Compound & Symmetry & Case & Theory & Remark & Result & expt. \\
\hline
Al6 Ti1 W1 & C2/m, monoclinic & neutral Al vacancy (next to 8 Al, 2 Ti and 2 W), 24 atoms/cell & GGA-PBE & - & N(E) within ~0.4 eV of E_F 0.378 states/eV per atom & - \\
Mg1 O3 Zn2 & Imm2, orthorhombic & (010)-oriented surface, film 19.6 angstroms in thickness & HSE & - & CBM depth below vacuum 4.0 eV & - \\
hafnium monosilicide & - & (100) film, thickness: approx. 14 Å & LDA & - & N(E) within ~0.2 eV of E_F 0.520 states/eV per atom & - \\
Fe1 S1 Sb1 & P2₁/c, monoclinic & (010)-oriented surface, film 5.8 angstroms in thickness & GGA-PBE & doubtful & computed bandgap 0.2 eV & - \\
In2 P1 Sb1 & P3m1, trigonal & (11-20)-oriented surface, film 8.9 angstroms in thickness & r2SCAN+rVV10 & doubtful: it includes the strain energy of another functional's geometry & surface energy σ 0.5 J/m2 & - \\
Cu4 Li1 Y1 & F-43m, cubic & Fe substitutional on Cu, site fraction 1/16 & vdW-DF & doubtful: it includes the strain energy of another functional's geometry & ΔE_sub 0.8 eV & - \\
vacancy-ordered double perovskite rubidium hexachlorotellurate & - & - & LDA & doubtful: it includes the strain energy of another functional's geometry & formation energy per atom -1.5 eV per atom & formation enthalpy = -1231 kJ/mol (powder, 298 K, solution calorimetry in hydrochloric acid) \\
zinc germanium nitride & P2₁/c, monoclinic & (010)-oriented surface, film 9.6 angstroms in thickness & GGA-PBEsol & - & CBM depth below vacuum 4.4 eV & - \\
Se1 Te1 Ti1 & P-6m2, hexagonal & Sb substitutional on Te, site fraction 1/8 & MACE-MPA-0 (machine-learned potential) & doubtful: it includes the strain energy of another functional's geometry & ΔE_sub 1.0 eV & - \\
Al1 B1 N1 P1 & P3m1, trigonal & neutral N vacancy, 36-atom supercell, referenced to the pure elements & PBE+D3 & doubtful: it includes the strain energy of another functional's geometry & ΔE_f 3.4 eV & - \\
Cd2 Te3 Zn1 & P3m1, trigonal & (11-20)-oriented surface, film 6.7 angstroms in thickness & MACE-MPA-0 (machine-learned potential) & - & surface energy σ 0.2 J/m2 & - \\
Ni1 Pd3 & C2/c, monoclinic & (001)-oriented surface, film 8.8 angstroms in thickness & vdW-DF-cx & doubtful: it includes the strain energy of another functional's geometry & surface energy σ 2.0 J/m2 & - \\
zinc metaphosphate & C2/c, monoclinic & (001)-oriented surface, film 4.7 angstroms in thickness & GGA-PBE & - & average nearest-neighbor distance ⟨d_NN⟩ 1.567 Å; geometric slab thickness excluding atomic radii 6.343 Å; shortest nearest-neighbor distance 1.464 Å & - \\
Li16 N8 Nb2 O1 & R-3, rhombohedral & S substitutional on N (site 1 of 2), site fraction 1/8 & GGA-PBE & - & cell parameter a 6.066 Å; unit cell dimension c 26.63 Å; mean dopant-site bond length (CN = 8) 2.367 Å; volume change per atom 7.939 % & - \\
C2 Ge1 Si6 Sn3 & Cm, monoclinic & - & rev-vdW-DF2 & doubtful & N(E) within ~0.4 eV of E_F 0.315 states/eV per atom & - \\
C1 Ge3 & P3m1, trigonal & (11-20)-oriented surface, film 7.2 angstroms in thickness & GGA-PBEsol & - & CBM depth below vacuum 4.5 eV & - \\
Mo2 S3 Se1 & Pm, monoclinic & - & HSE06@PBE & - & computed bandgap 1.3 eV & Mo2 S3 Se1 (alloy, P63/mmc): optical gap = 1.79 eV (1 layer, photoluminescence) \\
stishovite (silicon dioxide) & - & neutral O vacancy, 24 atoms/cell & HSEsol & - & computed maximum gap around the Fermi energy 4.655 eV; computed gap between the highest occupied and lowest unoccupied levels 4.655 eV & undoped SiO2 (P42/mnm): optical gap = 8.75 eV (single crystal, 290 K, optical absorption threshold) \\
La4Ag8Mg3In & Pm-3m & - & PET-MAD-S 1.6 (machine-learned potential) & - & volume 24 Å3/atom & - \\
C54 titanium disilicide & Fddd, orthorhombic & (001)-oriented surface, film 4.3 angstroms in thickness & MS2 & - & N(E) within ~0.2 eV of E_F 0.713 states/eV per atom & - \\
Al1 Ir1 Ru1 Ti1 & Cmm2, orthorhombic & neutral antisite Ir on the Ru sublattice, +3.6% biaxial (110) strain, 32-atom supercell, elemental reference states & r²SCAN & doubtful: it includes the strain energy of another functional's geometry & ΔE_f 0.0 eV & - \\
aragonite-type lead carbonate & - & (010)-oriented surface, film 10.3 angstroms in thickness & GGA-PBEsol & - & computed direct gap E_g,dir 3.404 eV & bulk PbCO3 (Pnma): band gap = 4.4 eV \\
Ge1 Si1 & P6₃mc, hexagonal & - & GGA-PBE & - & formation energy per atom 0.0 eV per atom & - \\
LiAg2 & P-3m1 & (0001) surface, 13.7 Å film & GGA-PBE & - & average nearest-neighbor distance ⟨d_NN⟩ 2.752 Å; geometric slab thickness excluding atomic radii 11.16 Å; shortest nearest-neighbor distance 2.747 Å & - \\
O2 Sr1 Zr1 & R3m, rhombohedral & - & GGA-PBE & - & CBM effective mass 1.08 m₀ & - \\
N2 Ta1 W1 & Cm, monoclinic & (010)-oriented surface, film 7.6 angstroms in thickness & PET-OMat-S (machine-learned potential) & - & surface energy σ 1.3 J/m2 & - \\
cadmium metal & I4/mmm, tetragonal & (101)-oriented surface, film 13.9 angstroms in thickness & PET-OMat-S (machine-learned potential) & - & surface energy σ 0.5 J/m2 & Cd (phase not stated): mean surface energy = 0.67 J/m² (573 K) \\
IrPt & P4/mmm & - & LDA (VWN) & - & N(E) within ~0.4 eV of E_F 1.294 states/eV per atom; unscreened plasma energy averaged over polarisation directions 8.678 eV; Drude ħω_p (ab-plane component) 8.467 eV; ħω_p,c 9.084 eV; orientationally averaged ρλ figure of merit 3.936 10⁻¹⁶ Ω m²; ρλ figure of merit for basal-plane transport 4.152 10⁻¹⁶ Ω m² & - \\
NbMoS2Se2 & P-6m2 & - & PBE+D3(BJ) & doubtful & N(E) within ~0.4 eV of E_F 0.430 states/eV per atom & - \\
Hg1 P4 & P2₁/c, monoclinic & (010)-oriented surface, film 7.8 angstroms in thickness & LDA & - & computed direct gap E_g,dir 0.615 eV & - \\
CsCl-type cesium iodide & - & (110)-oriented surface, film 13.2 angstroms in thickness & GGA-PBE & - & ionization potential (IP) 5.0 eV & CsI (Pm-3m): ionisation energy = 6.4 eV (photoemission threshold) \\
Ba1 S1 Se1 & Cc, monoclinic & - & PET-MAD-S 1.6 (machine-learned potential) & - & polycrystalline shear modulus in the Voigt-Reuss-Hill approximation 12.33 GPa; E_VRH 32.97 GPa; largest normal-mode wavenumber at the simulation cell's Brillouin-zone center 363.2 cm⁻¹; mixing energy relative to BaS₂ and BaSe₂ in the C2/c structure 21.33 meV per atom; ν_H 0.337; longitudinal wave velocity of the polycrystalline aggregate 3.401 km s⁻¹ & - \\